Computed values

## V8Mo3 in C2/m
PBEsol results
elastic Debye temperature: 354.7 K

## Ca2LaAg2Ge2 in R-3m, (11-20) surface, 11.4 Å film
HSE06 results
density of states within about 0.2 eV of the Fermi level: 0.377 states/eV per atom

## orthorhombic AgInSe2
MS1 results
remark: doubtful: it includes the strain energy of another functional's geometry
formation energy: -0.40 eV/atom
expt.: AgInSe2 (I-42d): formation enthalpy = -241.8 kJ/mol, or -0.6265 eV/atom

## Cu4SiGeTe6 in Cm
rSCAN results
density of states within about 0.4 eV of the Fermi level: 0.199 states/eV per atom

## γ-GaSe, Ag_Ga (site 1 of 2), 1 in 14
HSE06+D3(BJ) results
calculated widest gap near the Fermi level: 0.877 eV
calculated gap between filled and empty levels: 0.357 eV
expt.: undoped GaSe (R3m): band gap = 2.01 eV (295 K, photoluminescence peak)

## Hf2TaRu in P4/mmm, Sc_Hf, 1 in 16
PBEsol results
density of states within about 0.4 eV of the Fermi level: 0.870 states/eV per atom

## perovskite YTiO3 in Pnma, Sc substituting for Y, 1 in 8
HSE06 results
calculated widest gap near the Fermi level: 2.889 eV
calculated gap between filled and empty levels: 2.064 eV
net spin moment of the cell: 8 μB
largest spin moment on one atom: 0.729 μB
expt.: undoped YTiO3 (Pnma): band gap = 0.6 eV (single crystal, 4 K, absorption onset)

## RuCu2Al3 in P4/mmm
PET-OMat-S (machine-learned potential) results
shear modulus (Hill average): 72.46 GPa
Young's modulus (Hill average): 185.2 GPa
elastic constant C11: 212.1 GPa
elastic constant C12: 110.3 GPa
elastic constant C13: 102.6 GPa
elastic constant C33: 196.6 GPa